First-principles data

| Crystal | Symmetry | System | observed | Theory | Remark | Result |
|---|---|---|---|---|---|---|
| AgSe2NbO7 | Cmcm | Bi substituting for Se, 1 in 8 | undoped AgSe2NbO7 (Cmcm): band gap 3.12 eV (powder, 295 K, diffuse reflectance) | r2SCAN+D3(BJ) | - | calculated largest eigenvalue gap in the neighborhood of the Fermi level 1.496 eV; calculated ε(lowest unoccupied) − ε(highest occupied) 0.366 eV |
| monoclinic CaSnAs2O8 | C2/m, No. 12 | neutral oxygen vacancy (V_{O}) (site 3 of 3), 48-atom cell, from the pure elements | - | PBEsol | - | formation enthalpy 2.9 eV |
| TaTi7N4 | Immm | close pair | - | mBEEF | doubtful: it includes the strain energy of another functional's geometry | defect–defect interaction energy (negative if attractive) 0.121 eV |
| tetragonal Co3Zn (110) | P4/mmm, No. 123 | 3.6 Å film | - | HSE06 | doubtful: the cells may be in different spin or electronic states, so their differences needn't come from the stated change | near-Fermi-level density of states (DOS, window half-width ≈ 0.2 eV) 0.214 states/eV per atom; spin polarization near the Fermi level 43.75 %; largest on-site spin moment 2.211 μ_B |
| monoclinic HfSbSe4 | C2/m, No. 12 | ultrathin sheet, 2 layers | - | r2SCAN+D3(BJ) | doubtful | WF 5.8 eV |
| L12 NbIr3 (311) | - | 4.7 Å film | - | r²SCAN | - | surface energy σ 3.2 J/m2 |
| tetragonal RhCo2 (100) | P4/nmm, No. 129 | 5.2 Å film | - | AM05 | doubtful: it includes the strain energy of another functional's geometry | surface energy σ 2.9 J/m2 |
| 1T-zirconium(IV) telluride | P-3m1, No. 164 | substitutional potassium on the zirconium site (K_{Zr}), 1 in 9 | - | HSE12s | - | near-Fermi-level density of states (DOS, window half-width ≈ 0.4 eV) 0.311 states/eV per atom |